{"compound": "Ca2NbO6Ru", "space_group": "P4/mmm", "method": "SevenNet-l3i5 (machine-learned potential)", "energy of formation [eV per atom]": -2.2}
{"compound": "NaCaNbBiO6", "space_group": "F-43m", "method": "r²SCAN", "energy of formation [eV per atom]": -2.2}
{"compound": "TiTaSi2", "space_group": "P4/mmm", "method": "r2SCAN+rVV10", "energy of formation [eV per atom]": -0.3}
{"compound": "C3GeSi3Sn", "space_group": "P3m1", "method": "PBE", "energy of formation [eV per atom]": 0.4}
{"compound": "Be12Hf", "space_group": "I4/mmm", "method": "PBE", "energy of formation [eV per atom]": -0.2}
{"compound": "SnGeSb4Se8", "space_group": "Cm", "method": "PBEsol", "energy of formation [eV per atom]": -0.2}
{"compound": "Bi2GeSnTe5", "space_group": "R3m", "method": "rev-vdW-DF2", "energy of formation [eV per atom]": -0.2}
{"compound": "WMoS2Se2", "space_group": "P-6m2", "method": "PBE+D3(BJ)", "energy of formation [eV per atom]": -0.8}
{"compound": "SiO2", "space_group": "Ima2", "experimental value": "SiO2 (alpha, P3121): formation enthalpy -910.94 kJ/mol (298 K)", "method": "PBE", "remark": "doubtful: it includes the strain energy of another functional's geometry", "energy of formation [eV per atom]": -2.8}
{"compound": "CdI3K", "space_group": "Pm-3m", "method": "PBEsol", "energy of formation [eV per atom]": -1.0}
{"compound": "CoF7FeLi2", "space_group": "Imma", "method": "PBE+U", "energy of formation [eV per atom]": -2.7}
{"compound": "CuSScSe", "space_group": "Pmm2", "method": "r²SCAN", "energy of formation [eV per atom]": -1.2}
{"compound": "Ge2Ir3Ni5Si6", "space_group": "Pm", "method": "PET-OMat-S (machine-learned potential)", "energy of formation [eV per atom]": -0.5}
{"compound": "MoRh3Zr2", "space_group": "R-3m", "method": "PBEsol", "remark": "doubtful: it includes the strain energy of another functional's geometry", "energy of formation [eV per atom]": -0.5}
{"compound": "MoReSe4", "space_group": "P-6m2", "method": "vdW-DF-cx", "energy of formation [eV per atom]": -0.4}
{"compound": "BiGeSb3Te7", "space_group": "P3m1", "method": "r²SCAN", "remark": "doubtful: it includes the strain energy of another functional's geometry", "energy of formation [eV per atom]": -0.1}
{"compound": "TlInAsBr", "space_group": "Fmmm", "method": "PET-OMat-S (machine-learned potential)", "energy of formation [eV per atom]": -0.3}
{"compound": "Al2As8Ga3In3", "space_group": "P3m1", "method": "PBE", "energy of formation [eV per atom]": -0.3}
{"compound": "CdSnO3", "space_group": "C2/m", "method": "TPSS", "remark": "doubtful: it includes the strain energy of another functional's geometry", "energy of formation [eV per atom]": -1.4}
{"compound": "Al2As2GaP", "space_group": "Imm2", "method": "PET-OMat-S (machine-learned potential)", "energy of formation [eV per atom]": -0.5}
{"compound": "BGaSb4Y2", "space_group": "Pm", "method": "PBEsol", "energy of formation [eV per atom]": -0.3}
{"compound": "Mg2S5Zn3", "space_group": "R3m", "method": "PBEsol", "energy of formation [eV per atom]": -1.1}
{"compound": "IrO6RuV2", "space_group": "R3", "method": "r2SCAN+rVV10", "remark": "doubtful: it includes the strain energy of another functional's geometry", "energy of formation [eV per atom]": -1.8}
{"compound": "Cu2FeF4", "space_group": "P4122", "method": "PBE+U", "energy of formation [eV per atom]": -1.7}
{"compound": "Al6NbNi2Ti3", "space_group": "P2/m", "method": "PBE", "energy of formation [eV per atom]": -0.4}
{"compound": "Al12NbTaTi2", "space_group": "Pmmm", "method": "r²SCAN", "energy of formation [eV per atom]": -0.4}
{"compound": "BaHf2O6Pb", "space_group": "P4/mmm", "method": "PBE", "remark": "doubtful: it includes the strain energy of another functional's geometry", "energy of formation [eV per atom]": -3.0}
{"compound": "Ag5HgO6Sb", "space_group": "P-31c", "method": "SevenNet-0 (machine-learned potential)", "energy of formation [eV per atom]": -0.5}
{"compound": "O6ScSr2Ta", "space_group": "R-3", "method": "SevenNet-l3i5 (machine-learned potential)", "energy of formation [eV per atom]": -3.2}
{"compound": "CdPbSSe", "space_group": "R3m", "method": "r²SCAN", "remark": "doubtful: it includes the strain energy of another functional's geometry", "energy of formation [eV per atom]": -0.6}
{"compound": "GaSb", "space_group": "R-3m", "experimental value": "GaSb (F-43m): formation enthalpy -45.91 kJ/mol (298 K, tin solution calorimetry)", "method": "PBE+D3(BJ)", "remark": "doubtful: it includes the strain energy of another functional's geometry", "energy of formation [eV per atom]": 0.1}
{"compound": "LaMn2Co3", "space_group": "P6/mmm", "method": "PBEsol", "energy of formation [eV per atom]": 0.0}